{"compound": "NdOI", "space_group": "P4/nmm", "method": "rev-vdW-DF2", "net magnetic moment μ [Bohr magnetons per atom]": 1.00}
{"compound": "Al2MgSe4", "space_group": "Aem2", "method": "MACE-MPA-0 (machine-learned potential)", "bulk modulus B0 [GPa]": 36}
{"compound": "GeSb2Se2Te2", "space_group": "R-3m", "method": "SevenNet-l3i5 (machine-learned potential)", "remark": "without LO-TO splitting", "maximum zone-center phonon frequency (no LO-TO splitting) [cm-1]": 178}
{"compound": "BiSr2I", "space_group": "R-3m", "method": "HSE06 hybrid DFT", "cell volume per atom [Å³/atom]": 41.5}
{"compound": "NiMnFe8", "space_group": "P3m1", "method": "r2SCAN meta-GGA", "cell volume per atom [Å³/atom]": 12.3}
{"compound": "AuHf5", "space_group": "C2/m", "system": "at the lattice parameters of Nb5Au", "method": "HSE06 hybrid DFT", "D(E) averaged from about 0.2 eV below to about 0.2 eV above EF [states/eV per atom]": 0.930}
{"compound": "CuV2Se6", "space_group": "C2/m", "system": "on the lattice of CuNb2Se6", "method": "r²SCAN+rVV10", "D(E) averaged from about 0.2 eV below to about 0.2 eV above EF [states/eV per atom]": 0.475}
{"compound": "WSnY4S2", "space_group": "P2/m", "method": "DFT (PBEsol)", "remark": "doubtful: it relaxed to a cell whose proportions differ from the given one's by over 8%", "cell volume per atom [Å³/atom]": 22.7}
{"compound": "beta-gallium(II) sulfide", "space_group": "P63/mmc", "system": "ε_[11-20] = -1.5%, uniaxial", "method": "r²SCAN+D3(BJ)", "effective mass of electrons [m0]": 0.46}
{"compound": "LaRbS2", "space_group": "R-3m", "method": "HSE06 hybrid DFT", "cell volume per atom [Å³/atom]": 30.8, "lab value": "volume = 30.54 Å³/atom (293 K, diffraction)"}
{"compound": "Al6Cu3Ru", "space_group": "P3m1", "system": "applied [1-100]–[0001] shear of +2.4%", "method": "DFT-LDA", "D(E) averaged from about 0.2 eV below to about 0.2 eV above EF [states/eV per atom]": 0.206}
{"compound": "Al4Nb2Lu", "space_group": "I4/mmm", "method": "DFT-LDA", "D(E) averaged from about 0.2 eV below to about 0.2 eV above EF [states/eV per atom]": 0.503}
{"compound": "Pd2La3Ge4", "space_group": "C2/m", "system": "ε_[010] = +0.5%, uniaxial", "method": "MVS", "D(E) averaged from about 0.2 eV below to about 0.2 eV above EF [states/eV per atom]": 0.469}
{"compound": "Fe2Si8As3P5", "space_group": "P1", "system": "P1 configuration, 58% heteroatomic pairs", "method": "MS0", "remark": "doubtful: it includes the strain energy of another functional's geometry", "ΔHf [eV per atom]": -0.18}
{"compound": "AgGaTe2 (silver gallium telluride)", "space_group": "Amm2", "method": "PET-MAD-S 1.6 (machine-learned potential)", "cell volume per atom [Å³/atom]": 31.3, "lab value": "AgGaTe2 (I-42d): volume = 29.51 Å³/atom (diffraction)"}
{"compound": "LuAsO4 (lutetium arsenate)", "space_group": "P21/c", "method": "r²SCAN+D3(BJ)", "cell volume per atom [Å³/atom]": 10.7, "lab value": "LuAsO4 (I41/amd): volume = 12.53 Å³/atom (diffraction)"}
{"compound": "AgUCsSe3", "space_group": "Cmcm", "method": "DFT (PBEsol)", "a-axis length [Å]": 4.169, "unit cell dimension b [Å]": 15.69, "lattice parameter c [Å]": 10.67, "density ρ [g cm⁻³]": 6.811, "avg. NN distance rNN [Å]": 2.787, "lab value": "a = 4.219 Å (single crystal, 153 K, single-crystal X-ray diffraction, on the paper's own axes)"}
{"compound": "PdSnTeSe3", "space_group": "P21", "system": "+2% uniaxial strain along [010]", "method": "rev-vdW-DF2", "D(E) averaged from about 0.4 eV below to about 0.4 eV above EF [states/eV per atom]": 0.283}
{"compound": "ZnSiP2 (zinc silicon phosphide)", "space_group": "Pna21", "system": "ε_[100] = +1.5%, uniaxial", "method": "TASK", "onset of the high-absorption region (α ≥ 10/μm) [eV]": 3.405, "power reflection coefficient at 589 nm [%]": 26.23, "index of refraction at 589 nm": 3.099, "extinction coefficient k at 589 nm": 0.000, "index of refraction at 193 nm": 2.251, "extinction coefficient k at 193 nm": 2.678, "lab value": "unstrained ZnSiP2 (I-42d): refractive index = 3.06 (at 900 nm, in the basal plane, 300 K)"}
{"compound": "Pd3PtY2", "space_group": "R-3m", "method": "HSE06 hybrid DFT", "calculated energy gap [eV]": 0.00}
{"compound": "PtNiSi2", "space_group": "Pm", "system": "-0.8% biaxial strain in the (001) plane", "method": "r2SCAN meta-GGA", "cell volume per atom [Å³/atom]": 13.4}
{"compound": "Sn3Ge12Pb", "space_group": "P3m1", "system": "uniaxially strained by +1% along [11-20], zero transverse strain", "method": "r2SCAN meta-GGA", "avg. NN distance rNN [Å]": 2.532, "shortest Pb–neighbor distance in the first coordination shell [Å]": 2.659, "maximum distance from Pb to its first-shell neighbors [Å]": 2.708}
{"compound": "Hg5Cu4Mn", "space_group": "P4/mmm", "method": "PET-OMat-S (machine-learned potential)", "remark": "without LO-TO splitting", "maximum zone-center phonon frequency (no LO-TO splitting) [cm-1]": 161}
{"compound": "LaAgGa2Al", "space_group": "I-4m2", "method": "DFT (PBEsol)", "elastic modulus C33 [GPa]": 153.1, "elastic modulus C44 [GPa]": 64.44, "Poisson's ratio (Voigt–Reuss–Hill average)": 0.243, "longitudinal wave speed cL in a polycrystal [km/s]": 4.795, "isotropic aggregate VS [km/s]": 2.793, "θD^el [K]": 340.5}
{"compound": "TiZrHf2Si4", "space_group": "Pm", "method": "r2SCAN meta-GGA", "ΔHf [eV per atom]": -0.86}
{"compound": "Ag2FeSnS4", "space_group": "Fmm2", "system": "-1% biaxial strain in the (001) plane", "method": "r2SCAN meta-GGA", "calculated energy gap [eV]": 0.35}
{"compound": "Ba2Ru3O8", "space_group": "C2/m", "system": "-3.6% biaxial strain in the (001) plane, other dimensions held", "method": "DFT (PBEsol)", "D(E) averaged from about 0.4 eV below to about 0.4 eV above EF [states/eV per atom]": 0.629, "strain energy [meV per atom]": 30.19, "direction-averaged in-plane stress σip (positive for tension) [GPa]": -9.452}
{"compound": "V3NbO8", "space_group": "P2/m", "method": "PET-OMat-S (machine-learned potential)", "G_Hill [GPa]": 93.13, "isotropic Young's modulus in the Voigt–Reuss–Hill (VRH) scheme [GPa]": 240.1, "Poisson's ratio (Voigt–Reuss–Hill average)": 0.289, "longitudinal wave speed cL in a polycrystal [km/s]": 8.185, "isotropic aggregate VS [km/s]": 4.459, "θD^el [K]": 665.0}
{"compound": "In2O3 (indium(III) oxide)", "space_group": "C2/m", "method": "HSE06 hybrid DFT", "calculated energy gap [eV]": 2.02, "lab value": "In2O3 (cubic, Ia-3): band gap = 2.8 eV"}
{"compound": "MoTi3N4", "space_group": "R-3m", "system": "(0001)-plane biaxial strain: +1%", "method": "DFT (PBEsol)", "cell volume per atom [Å³/atom]": 9.5}
{"compound": "CuPd2Fe", "space_group": "I4/mmm", "system": "+−+− spin arrangement", "method": "r2SCAN meta-GGA", "max. atomic spin moment ms [μB]": 3.488, "ΔE vs. the FM-start solution [meV per Fe atom]": 153.3}
{"compound": "MoNbTe4", "system": "2D sheet", "method": "optB86b-vdW", "work function φ [eV]": 5.04}